Computed values

T′-La2O4Pd was studied in PBEsol, where its atomic volume equals 14.5 A^3/atom. In the lab, it shows a volume of 14.82 Å³/atom (diffraction).
Within PBE, indium metal (space group Cmme) (at 1 GPa) is found to have an atomic volume of 26.7 A^3/atom. Measurements on In (I4/mmm) at ambient pressure find a volume of 25.49 Å³/atom (diffraction).
Within PBE, a 2D form of Ge2SSe is found to have an electron affinity of 3.30 eV.
CdCl4Zn (space group C2/m) was studied in PET-OMAD-S+D3(BJ) (machine-learned potential), where its atomic volume equals 21.6 A^3/atom.
AgGaO4Sr2 (space group P4/mmm) (strained +3% in shear between [110] and [001]) was studied in HSE06@PBE, where its calculated lowest direct bandgap equals 3.249 eV.
Au3Na5O4 (space group I4/mmm) was studied in MACE-MPA-0 (machine-learned potential), where its atomic volume equals 16.6 A^3/atom.
C2Cd3Te2Zn3 (space group Cmm2) ((001) biaxial strain, ε = +2.4%) was studied in PET-OMAD-S (machine-learned potential), where its strain energy equals 7.575 meV atom⁻¹ and its mean biaxial stress (tension positive) equals 2.520 GPa.
NbZrTi2O8 (space group Imm2) was studied in SevenNet-0 (machine-learned potential) (remark: without LO-TO splitting), where its top zone-centre optical mode equals 647 cm^-1.
Within PBE, SiTa2V3 (space group P63/mmc) is found to have an atomic volume of 14.8 A^3/atom.
norsethite BaC2MgO6 (space group R-3m) ((10-10) plane strained biaxially by +2.25%, remaining dimensions unchanged) was studied in HSE06@PBE, where its calculated band gap equals 6.16 eV.
Within PET-OMat-S+D3(BJ) (machine-learned potential), Zn4Te2SSe (space group Amm2) (at 2 GPa) is found to have an atomic volume of 23.7 A^3/atom.
Within PW91, CoGeNiSi (space group P21) ((100) biaxial strain, ε = -1.5%) (remark: doubtful: it includes the strain energy of another functional's geometry) is found to have a strain energy of 4.103 meV atom⁻¹.